{"compound": "MoTaTe₄", "space_group": "Pm", "method": "r2SCAN+rVV10", "formation energy [eV/atom]": -0.34}
{"compound": "Li6AsI3", "space_group": "P63mc", "method": "r2SCAN+D4", "formation energy [eV/atom]": -1.10}
{"compound": "PtBi₂I₂", "space_group": "I4/m", "method": "r2SCAN+rVV10", "formation energy [eV/atom]": -0.13}
{"compound": "Pb₂TlSm", "space_group": "P4/mmm", "method": "r²SCAN", "formation energy [eV/atom]": -0.44}
{"compound": "Al₂MgSe₄", "space_group": "R3̄m", "method": "HSEsol", "formation energy [eV/atom]": -1.11}
{"compound": "potassium tetrachloroborate (KBCl₄)", "space_group": "I4₁/a", "method": "PBE", "formation energy [eV/atom]": -1.34}
{"compound": "HgSrF₃", "space_group": "I4/mmm", "method": "r²SCAN", "formation energy [eV/atom]": -3.06}
{"compound": "Mn₂Sb₃O₁₀", "space_group": "C2/m", "method": "r2SCAN+rVV10", "formation energy [eV/atom]": -1.72}
{"compound": "lithium orthomolybdate (Li₂MoO₄)", "space_group": "Pmn2₁", "system": "without spin polarization", "method": "r²SCAN", "formation energy [eV/atom]": -2.29, "measured": "Li2MoO4 (R-3): formation enthalpy = -1520 kJ/mol (298.15 K, National Bureau of Standards evaluation of thermochemical measurements)"}
{"compound": "ZnBaSi", "space_group": "I4₁md", "method": "PBE", "formation energy [eV/atom]": -0.32}
{"compound": "Li₃CN₅", "space_group": "Cm", "method": "r²SCAN", "formation energy [eV/atom]": -0.47}
{"compound": "CoSr₃O₅", "space_group": "I4/mcm", "method": "r²SCAN", "formation energy [eV/atom]": -2.44}
{"compound": "TlTi₆Sb", "space_group": "Pm3̄", "method": "r²SCAN", "formation energy [eV/atom]": -0.25}
{"compound": "AgCsF₂", "space_group": "I4/mcm", "method": "r²SCAN", "formation energy [eV/atom]": -2.01}
{"compound": "TlCsGe₂Br₆", "space_group": "Fm3̄m", "method": "HSEsol", "formation energy [eV/atom]": -0.93}
{"compound": "Al₂LaCa", "space_group": "Amm2", "method": "r²SCAN", "formation energy [eV/atom]": -0.35}
{"compound": "Co2Pt5Sn", "space_group": "P4/mmm", "method": "PBE", "formation energy [eV/atom]": -0.19}
{"compound": "Mn₂NaGe₂", "space_group": "I4/mmm", "method": "r²SCAN", "formation energy [eV/atom]": -0.17}
{"compound": "Pd₂RuSc₃Y₃", "space_group": "P6̄2m", "method": "PBE", "formation energy [eV/atom]": -0.57}
{"compound": "TiCoCuO₄", "space_group": "Imma", "method": "r²SCAN", "formation energy [eV/atom]": -1.93}
{"compound": "CrMo₂B₂", "space_group": "P4/mbm", "method": "r²SCAN", "formation energy [eV/atom]": -0.43}
{"compound": "FeCsCl₃F", "space_group": "Pmma", "method": "r2SCAN+U", "formation energy [eV/atom]": -1.82}
{"compound": "NbTl₂CsSe₄", "space_group": "I4̄2m", "method": "r2SCAN+rVV10", "formation energy [eV/atom]": -0.91}
{"compound": "Ni₁₁Co₆Gd₂", "space_group": "R3̄m", "method": "PBE", "formation energy [eV/atom]": -0.15}
{"compound": "NaKRbSb", "space_group": "F4̄3m", "method": "HSEsol", "formation energy [eV/atom]": -0.47}
{"compound": "BiK₃O₄", "space_group": "P1̄", "method": "r²SCAN", "formation energy [eV/atom]": -1.43}
{"compound": "TcMoLi₂O₆", "space_group": "R3", "method": "r²SCAN", "formation energy [eV/atom]": -2.05}
{"compound": "Li₇N₂F", "space_group": "C2", "method": "HSE06", "formation energy [eV/atom]": -0.86}
{"compound": "monoclinic aluminum orthoniobate", "method": "PBE", "formation energy [eV/atom]": -2.83}
{"compound": "AuFe₂Mn", "space_group": "P4mm", "method": "r²SCAN", "formation energy [eV/atom]": -0.01}
{"compound": "Bi₅TiY₃", "space_group": "P6₃/mcm", "method": "r²SCAN", "formation energy [eV/atom]": -0.72}
{"compound": "NH₄VHCl₂", "space_group": "P2₁/m", "method": "r²SCAN", "formation energy [eV/atom]": -0.73}